Computed values

- half-Heusler TiPtSn [#216]: GW (G0W0@PBE) calculated band gap 1.01 eV
- ZnGa2S4, sheet: PBE+D3 calculated band gap 1.30 eV
- Sr2BiNbO6 [#87], under 2.5 GPa pressure: HSE06@PBE calculated band gap 3.40 eV
- In2O3 [#206], fixed Gd2O3 cell: PBEsol calculated band gap 0.31 eV; vs expt.: unstrained In2O3 (Ia-3): band gap = 2.72 eV (single crystal, indirect, optical absorption)
- ordered WSnS1.5Se2.5 [#156], under 6 GPa pressure: LDA calculated band gap 0.00 eV
- AuCu [P-6m2]: MS2 calculated band gap 0.00 eV
- RuMoN2 [#123]: LDA calculated band gap 0.00 eV
- ordered Ge0.75Si0.25 [#156]: revTPSS calculated band gap 0.30 eV
- ordered AlSe0.5S0.5, atomically thin sheet, in-plane strain: +1%, biaxial: r2SCAN calculated band gap 2.27 eV
- α-Hg3S2Cl2, under 4 GPa pressure: HSE06@PBE calculated band gap 3.07 eV; vs expt.: Hg3S2Cl2 (I213) at ambient pressure: band gap = 2.56 eV (indirect)
- ordered PbS0.5Se0.5 [#166], (0001) in-plane biaxial strain of +4.5%: HSE06 calculated band gap 0.27 eV; vs expt.: unstrained PbS0.5Se0.5 (alloy, Fm-3m): band gap = 0.33 eV (300 K)
- Ta4WC5 [R-3m], +1.5% biaxial strain in the (0001) plane, other dimensions held: PBE calculated band gap 0.00 eV
- wurtzite AlP [#186], fixed GaP cell: GW (G0W0@PBE) calculated band gap 2.79 eV; vs expt.: unstrained AlP (F-43m): band gap = 2.45 eV (300 K)
- SrPbTi2O6 [#107]: HSE06 calculated band gap 3.34 eV; vs expt.: Pb0.5Sr0.5TiO3 (alloy): optical gap = 3.55 eV (film)
- Cd5HgS6 [#164]: LDA calculated band gap 0.00 eV
- Al3PAs2 [#44]: PW91 calculated band gap 1.45 eV
- YGaAlN3 [#8], strained +1.5% in shear between [001] and [100]: HSE06@PBE calculated band gap 3.63 eV
- ordered Mg0.5Zn0.5O [#156]: HSE06 calculated band gap 3.51 eV; vs expt.: Mg0.5Zn0.5O (alloy, P63mc): band gap = 4.5 eV (film)
- SrCaPt3O8 [#160], ε_[11-20] = -2.4%, uniaxial: PBE calculated band gap 0.80 eV
- Ga2O3 [R-3]: PBE0@PBE calculated band gap 4.76 eV; vs expt.: Ga2O3 (C2/m): band gap = 4.8 eV (approximate)
- RuAsS [#14], fixed FeAsS cell: HSE06 calculated band gap 1.75 eV; vs expt.: unstrained RuAsS (arsenopyrite type, P21/c): optical gap = 1.2 eV (298 K, approximate, diffuse reflectance)
- 2H-GaP, under biaxial strain of +1.5% in the (0001) plane, other dimensions fixed: LDA calculated band gap 1.05 eV; vs expt.: GaP (P63mc): band gap = 2.19 eV (nanostructure, film, 10 K, photoluminescence excitation)
- SnPtS4 [P2/m]: PBE+D3(BJ) calculated band gap 0.70 eV
- orthorhombic BaCl2: HSE06@PBE calculated band gap 6.36 eV
- ordered Mg0.5Cd0.5TiO3 [#146]: PBE0 calculated band gap 5.53 eV
- TiPtSi2 [#31], under biaxial strain of +3% in the (001) plane, other dimensions fixed: PBE calculated band gap 0.00 eV
- Cu3TaAs2I2 [#35], under 1.5 GPa pressure: r²SCAN0 calculated band gap 1.80 eV
- ordered CdSe0.375Te0.625 [#6], Pm-type order, 50% pairs of dissimilar atoms: HSE06 calculated band gap 1.26 eV
- ZrTaC2 [#164]: PBE calculated band gap 0.00 eV
- ordered W0.5Mo0.5N [#25], strained +6.75% in shear between [010] and [100]: PBEsol calculated band gap 0.00 eV
- ScY2AlO6 [R3], on the lattice of ScIn2AlO6: PBE calculated band gap 4.49 eV
- MgHfSi2O7 [#5], (010) in-plane biaxial strain of +2.4%: HSE06@PBE calculated band gap 6.53 eV